First-principles data

1. hexagonal AuScGe (P63mc): PBE volume 19 Å³/atom; vs lab value: volume 18.34 Å³/atom (diffraction)
2. tetragonal Ca3H4Te (P4/mmm): r²SCAN volume 17 Å³/atom
3. CuTa2S6 (C2/m): rev-vdW-DF2 volume 19 Å³/atom
4. Rb2LiVBr6 (C2/m): r²SCAN+rVV10 volume 29 Å³/atom
5. tetragonal CuSrSi3 (I4mm): r²SCAN volume 18 Å³/atom
6. YAuAl (P-6m2): r²SCAN volume 21 Å³/atom
7. orthorhombic palladium phosphide sulfide (Pbcn): r²SCAN+rVV10 volume 18 Å³/atom
8. tetragonal Pb2Tl5Pd (I4/m): r²SCAN volume 28 Å³/atom
9. SrMn4O8 (I4/m): PBE+U volume 11 Å³/atom
10. tetragonal lithium borofluoride (I-4): PBE0 volume 16 Å³/atom; vs lab value: LiBF4 (P3121): volume 12.67 Å³/atom (200 K, diffraction)
11. Na2WO4 (Fd-3m): PBE volume 14 Å³/atom; vs lab value: volume 13.59 Å³/atom (298 K, diffraction)
12. monoclinic NaGe2Cl5 (C2): rev-vdW-DF2 volume 26 Å³/atom
13. hexagonal BePt2Pr (P6222), without spin polarization: PBE volume 19 Å³/atom
14. tetragonal PtCo2MnN (P4/mmm): r²SCAN volume 11 Å³/atom
15. Ca6N (R-3): r²SCAN+rVV10 volume 34 Å³/atom
16. tetragonal BeNi8ThSi4 (I4/mcm): r²SCAN volume 12 Å³/atom